Calculations on an orthorhombic Ga₂AlPAs₂(010) slab [Imm2] (8.0 Å film) with DFT (PBEsol) yield a computed smallest direct gap of 1.446 eV. With SevenNet-0 (machine-learned potential), we obtain for a monoclinic Al₂InGa₂P₃As₂(010) slab [Cm] (4.0 Å film) a surface energy of 0.5 J/m2. With PET-OMat-S (machine-learned potential), we obtain for zinc-blende aluminum nitride a longitudinal speed of sound in a polycrystal of 10.57 km/s, a transverse speed of sound in a polycrystal of 6.265 km/s and an elastic Debye temperature of 938.6 K. In the lab, AlN (P63mc) shows a longitudinal speed of sound of 10400 m/s (single crystal, thickness extensional mode) and a transverse speed of sound of 6.4 km/s (from the single-crystal elastic constants). In the lab, AlN (wurtzite, P63mc) shows a Debye temperature of 1150 K. With optB88-vdW, we obtain for a tetragonal IrPd₂NiGe₂(001) slab [P-4m2] (12.7 Å film) (remark: doubtful: it includes the strain energy of another functional's geometry) a surface energy of 1.4 J/m2.